DFT results

DFT-PBEsol predicts that Li$_2$Fe$_2$PAs (P4mm, No. 99) (-1.5% uniaxial strain along [001]) has a lattice constant a of 3.715 Å, a lattice constant c of 5.892 Å, a density of 4.728 g/cm³, a mean distance to the nearest neighbour of 2.352 Å, a shortest distance from P to its first shell of neighbours of 2.194 Å and a longest distance from P to its first shell of neighbours of 2.194 Å.
rev-vdW-DF2 predicts that InB$_3$N$_4$ (Imm2, No. 44) (at 3 GPa) has a lattice constant a of 2.689 Å, a lattice constant c of 5.131 Å, a density of 4.182 g/cm³, a mean distance to the nearest neighbour of 1.529 Å and a mean distance from the In site to its 3 nearest neighbours of 1.889 Å.
rev-vdW-DF2 gives lead tin iodide (PbSnI$_4$) (R$\bar{3}$m, No. 166) a lattice constant a of 4.526 Å, a lattice constant c of 42.25 Å, a density of 5.539 g/cm³, a mean distance to the nearest neighbour of 3.226 Å, a shortest distance from Sn to its first shell of neighbours of 3.208 Å and a longest distance from Sn to its first shell of neighbours of 3.208 Å.
In experiments on Si2N2O (Cmc21), a = 8.843, b = 5.473, c = 4.835 Å (on the paper's own axes). In experiments on unstrained Si2N2O (sinoite, Cmc21), the density is 2.84 g/cm³. DFT-PBE gives sinoite (disilicon dinitride oxide) (+1% uniaxial strain along [001]) a lattice constant a of 8.953 Å, a lattice constant b of 5.543 Å, a lattice constant c of 4.945 Å, a density of 2.712 g/cm³, a mean distance to the nearest neighbour of 1.679 Å and a shortest distance from O to its first shell of neighbours of 1.639 Å.
r2SCAN+D3(BJ) gives Mo$_4$S$_5$SeTe$_2$ (P3m1, No. 156) (at 2 GPa) a lattice constant a of 3.255 Å, a lattice constant c of 24.99 Å, a density of 6.362 g/cm³ and a mean distance to the nearest neighbour of 2.463 Å.
DFT-PBE gives sodium lanthanum titanate (I$\bar{4}$2m, No. 121) a lattice constant a of 5.471 Å, a lattice constant c of 7.875 Å, a density of 4.982 g/cm³, a mean distance to the nearest neighbour of 2.078 Å, a shortest distance from Ti to its first shell of neighbours of 1.969 Å and a longest distance from Ti to its first shell of neighbours of 1.970 Å.
DFT-PBEsol gives a 2D form of Hf$_2$Se$_3$S (+0.8% uniaxial strain along a shortest lattice vector) a lattice constant a of 3.715 Å, a lattice constant b of 6.356 Å, a mean distance to the nearest neighbour of 2.593 Å, a height between the outermost atoms of 3.178 Å, a shortest distance from Se to its first shell of neighbours of 2.653 Å and a longest distance from Se to its first shell of neighbours of 2.674 Å.
In the lab, unstrained LiFeO2 (cubic, Fm-3m) shows a density of 4.368 g/cm³ (single crystal). DFT-PBE gives lithium iron(III) oxide (P6$_3$mc, No. 186) (+0.75% biaxial strain in the (0001) plane) (remark: not the ground state) a lattice constant a of 2.962 Å, a lattice constant c of 10.01 Å, a density of 4.138 g/cm³, a mean distance to the nearest neighbour of 2.072 Å, a shortest distance from Fe to its first shell of neighbours of 2.055 Å and a longest distance from Fe to its first shell of neighbours of 2.067 Å.
DFT-PBE predicts that W2TiVO8 (Pmmm) (-3% biaxial strain in the (001) plane) (remark: doubtful) has a lattice constant a of 2.740 Å, a lattice constant b of 6.495 Å, a lattice constant c of 6.971 Å, a density of 7.957 g/cm³, a mean distance to the nearest neighbour of 1.941 Å and a shortest distance from Ti to its first shell of neighbours of 1.914 Å.
DFT-PBE predicts that Pb3SnTe4 (P4/mmm) (+2.4% biaxial strain in the (001) plane) has a lattice constant a of 4.725 Å, a lattice constant c of 13.07 Å, a density of 7.120 g/cm³, a mean distance to the nearest neighbour of 3.253 Å, a shortest distance from Sn to its first shell of neighbours of 3.226 Å and a longest distance from Sn to its first shell of neighbours of 3.341 Å.
DFT (LDA) predicts that ZrTi3O8 (Cmmm) has a lattice constant a of 6.494 Å, a lattice constant b of 6.549 Å, a lattice constant c of 6.003 Å, a density of 4.720 g/cm³ and a mean distance to the nearest neighbour of 1.945 Å.
DFT-PBEsol predicts that magnesium cadmium zinc sulfide (MgCd$_2$ZnS$_4$) (P3m1, No. 156) (+1.6% uniaxial strain along [11-20]) has a lattice constant a of 3.999 Å, a lattice constant c of 26.16 Å, a density of 4.012 g/cm³, a mean distance to the nearest neighbour of 2.428 Å, a shortest distance from Cd to its first shell of neighbours of 2.497 Å and a longest distance from Cd to its first shell of neighbours of 2.527 Å.